{"compound": "TiS2", "system": "sheet", "method": "HSEsol", "computed smallest direct gap [eV]": 1.087}
{"compound": "2H-tungsten diselenide", "system": "(0001) plane strained biaxially by -0.5%", "observed": "unstrained WSe2 (2H, P63/mmc): smallest direct gap 1.73 eV", "method": "GFN1-xTB (tight binding)", "computed smallest direct gap [eV]": 2.047}
{"compound": "TiWO5", "space_group": "Pmn2_1, no. 31", "system": "[010] axis strained by +2%, remaining dimensions unchanged", "method": "DFT-PBEsol", "computed smallest direct gap [eV]": 2.080}
{"compound": "CdZn4O5", "space_group": "Cm", "method": "HSE06@PBE", "computed smallest direct gap [eV]": 1.985}
{"compound": "magnesite (magnesium carbonate)", "space_group": "R-3c, no. 167", "method": "GW (G0W0 from PBE)", "computed smallest direct gap [eV]": 8.883}
{"compound": "ordered Sc0.6Al0.4N", "space_group": "Immm, no. 71", "method": "DFT-HSE06", "computed smallest direct gap [eV]": 2.255}
{"compound": "lithium hydroxide (LiOH)", "space_group": "R3m, no. 160", "system": "-1.5% uniaxial deformation along [0001]", "method": "GW (G0W0 from PBE)", "computed smallest direct gap [eV]": 7.775}
{"compound": "GeBi4Te7", "space_group": "P-3m1, no. 164", "system": "[1-100] axis strained by -2.25%, remaining dimensions unchanged", "observed": "unstrained GeBi4Te7 (P-3m1): band gap 0.21 eV (electrical resistivity)", "method": "HSE06@PBE", "computed smallest direct gap [eV]": 0.634}
{"compound": "CsAuTe", "space_group": "Pmma, no. 51", "system": "(001) plane strained biaxially by -2.4%", "method": "HSE06@PBE", "computed smallest direct gap [eV]": 1.712}
{"compound": "Pb6W2O10Br3Cl", "space_group": "Amm2, no. 38", "method": "HSE06@PBE", "computed smallest direct gap [eV]": 3.931}
{"compound": "ordered Ga1.5Al0.5O3", "space_group": "Cm, no. 8", "system": "[100]–[010] shear strain: +3%", "observed": "Ga1.5Al0.5O3 (alloy, monoclinic beta, C2/m): band gap 5.15 eV (film, XPS energy loss onset)", "method": "DFT-PBE", "computed smallest direct gap [eV]": 2.460}
{"compound": "GaAlN2", "space_group": "P3m1", "system": "-1.5% biaxial strain in the (11-20) plane", "method": "DFT-r2SCAN", "computed smallest direct gap [eV]": 3.494}
{"compound": "wurtzite gallium phosphide", "observed": "GaP (P63mc): band gap 2.19 eV (nanostructure, film, 10 K, photoluminescence excitation)", "method": "GW (G0W0 from LDA)", "computed smallest direct gap [eV]": 2.139}
{"compound": "PbHgSe2", "system": "2D form, +1.5% equibiaxial in-plane strain", "method": "DFT-PBEsol", "computed smallest direct gap [eV]": 0.274}
{"compound": "AgBiO2", "space_group": "R-3m", "method": "DFT-r2SCAN", "computed smallest direct gap [eV]": 2.335}
{"compound": "ordered CsCl0.75Br0.25", "space_group": "Pmmm, no. 47", "method": "DFT-r2SCAN", "computed smallest direct gap [eV]": 5.314}